compound & symmetry & case & method & volume [A^3/atom] & experiment \\
\hline
Cu3Ag3O2 & P1 & - & r2SCAN & 13.0 & - \\
orthorhombic Cu2CdSnSe2Te2 & Fmm2, #42 & - & LDA & 26.2 & - \\
Lu2ScF9 & R-3 & - & rev-vdW-DF2 & 13.3 & - \\
tetragonal SnGe4C & I-4m2, #119 & at 1 GPa & PET-OMat-S (machine-learned potential) & 20.9 & - \\
tetragonal Ag4IrCu & I422, #97 & - & PET-OMat-S (machine-learned potential) & 17.3 & - \\
M'-LuTaO4 & P2/c & -1.2% biaxial strain in the (100) plane & PET-OMat-S (machine-learned potential) & 12.4 & unstrained LuTaO4 (P2/c): volume = 11.92 Å³/atom (diffraction) \\
anti-rutile Ti2N & - & -3% biaxial strain in the (110) plane & r2SCAN & 11.7 & unstrained Ti2N (P42/mnm): volume = 12.37 Å³/atom (diffraction) \\
monoclinic HfPt2Se5Te & Cm, #8 & - & SCAN+rVV10 & 24.1 & - \\
Ca2Al3InO8 & Pm & - & LDA & 10.9 & - \\
orthorhombic SnZn4Se5 & Imm2, #44 & +0.5% biaxial strain in the (001) plane & PET-OMat-S (machine-learned potential) & 26.2 & - \\
hexagonal InAl3Se4 & P6_3mc, #186 & at 3 GPa & CHGNet 0.3.0+D3(BJ) (machine-learned potential) & 22.7 & - \\
monoclinic NO2 & P21/c & at 4 GPa & r2SCAN+D3(BJ) & 10.5 & NO2 (P21/c) at ambient pressure: volume = 13.54 Å³/atom (228 K, diffraction) \\